Crystal, Symmetry, Case, expt., Functional, Remark, Result
brookite (titanium dioxide), -, "uniaxial strain ∥ [100]: +1.5%, transverse dimensions constant", "unstrained TiO2 (anatase, I41/amd): hole mass = 0.8 m_e", GFN1-xTB (tight binding), -, "hole eff. mass (directional harmonic avg.) 3.087 m0; E_strained − E_unstrained 1.380 meV/atom; σ (uniaxial, tension positive) 3.052 GPa"
platinum, No. 166, +2% isotropic strain within the (0001) plane, -, hybrid DFT (HSE06), -, DOS near EF (about ±0.2 eV) 1.333 states/eV per atom; mean Fermi speed 4.681 10⁵ m/s; average of the two in-plane principal stresses (tension taken as positive) 6.891 GPa
C6H14Cl4CoN2, No. 14, -, -, PBEsol+DMFT, -, calculated bandgap energy 4.95 eV
PbMo6C3Ge4, R3m, -, -, PET-MAD-S 1.6 (machine-learned potential), -, volume per atom 15.5 A^3/atom
TiGaH6, No. 166, -, -, DFT (r2SCAN), -, DOS near EF (about ±0.2 eV) 0.153 states/eV per atom; Hill-averaged shear modulus GH 59.36 GPa; Young's modulus (Voigt–Reuss–Hill average) 149.8 GPa; νH 0.262; polycrystalline longitudinal sound velocity 6.818 km/s; transverse sound velocity vt of the polycrystalline aggregate 3.871 km/s
Ga4GeO4, No. 36, keeping the Al4GeO4 lattice, -, DFT (r2SCAN), -, calculated bandgap energy 2.55 eV
Cu3PSSe3, No. 8, -, -, DFT-PBEsol, without LO-TO splitting, highest phonon wavenumber at q = 0 (without LO–TO splitting) 402 cm^-1
cubic lanthanum aluminate, No. 221, +1% isotropic strain within the (001) plane, unstrained LaAlO3 (Pm-3m): volume = 11.08 Å³/atom (diffraction), PBEsol+D3(BJ), -, volume per atom 10.7 A^3/atom